Computed values

Pd₃Ag₃Au₂ in Immm, orthorhombic
functional: r²SCAN
mean atomic volume: 16.4 Å^3/atom

Nb₂SeBr₃ in C2/m, monoclinic
functional: r2SCAN+rVV10
mean atomic volume: 24.1 Å^3/atom

NiRh₂Pd₂ in P3̄m1, trigonal
functional: r²SCAN
mean atomic volume: 13.9 Å^3/atom

C₇H₉N₃S in P2₁/c, monoclinic
functional: r2SCAN+rVV10
mean atomic volume: 9.7 Å^3/atom

TlBiCuCl₆ in C2, monoclinic
functional: r2SCAN+U+rVV10
mean atomic volume: 29.3 Å^3/atom

Sr2MnPdO6 in R-3
functional: r2SCAN+U
mean atomic volume: 11.7 Å^3/atom

Rb₂(OH)Br in P2₁/m, monoclinic
functional: r2SCAN+rVV10
mean atomic volume: 25.5 Å^3/atom

MgTi₂Pd₃ in P4/mmm, tetragonal
functional: r²SCAN
mean atomic volume: 15.6 Å^3/atom

Ag₆In₂Sn in P1̄, triclinic
functional: r²SCAN
mean atomic volume: 19.2 Å^3/atom

LiTl2SrBr5 in Cmc21
functional: r2SCAN+rVV10
mean atomic volume: 31.5 Å^3/atom

Hf₃NiC in Cmcm, orthorhombic
functional: r²SCAN
mean atomic volume: 16.0 Å^3/atom

C₁₁H₁₂O₆ in P1̄, triclinic
functional: r2SCAN+rVV10
mean atomic volume: 8.7 Å^3/atom

Ag₃Sn in Cmcm, orthorhombic
functional: r²SCAN
mean atomic volume: 18.8 Å^3/atom
experiment: Ag3Sn (Pmmn): volume 18.49 Å³/atom (diffraction)

Ba₂YBiO₆ in C2/m, monoclinic
functional: r²SCAN
mean atomic volume: 15.9 Å^3/atom
experiment: Ba2YBiO6 (Fm-3m): volume 15.73 Å³/atom (diffraction)

hcp La in P63/mmc
functional: r²SCAN
mean atomic volume: 39.1 Å^3/atom
experiment: La (Fm-3m): volume 37.03 Å³/atom (diffraction)

Pd₆AuZn₂ in Fmmm, orthorhombic
functional: r²SCAN
mean atomic volume: 14.8 Å^3/atom

CaRh3 in C2/m
functional: r²SCAN
mean atomic volume: 17.2 Å^3/atom

TiAl3-type Pd₃In
functional: r²SCAN
mean atomic volume: 16.0 Å^3/atom

TiTa₃Mn₂ in P4/mmm, tetragonal
functional: r²SCAN
mean atomic volume: 15.2 Å^3/atom

Rb2KInF6 in Fm-3m
functional: r²SCAN
mean atomic volume: 19.0 Å^3/atom
experiment: volume 18.78 Å³/atom (298 K, diffraction)

AcCrO₃ in Pm3̄m, cubic
functional: r2SCAN+U
mean atomic volume: 12.2 Å^3/atom

MgRh2Bi in Fm-3m
functional: r²SCAN
mean atomic volume: 16.9 Å^3/atom

Rb₃Np₂PuSe₆ in C2/m, monoclinic
functional: r2SCAN+rVV10
mean atomic volume: 31.9 Å^3/atom

KAgCu₂Cl₄ in I222, orthorhombic
functional: r2SCAN+rVV10
mean atomic volume: 23.3 Å^3/atom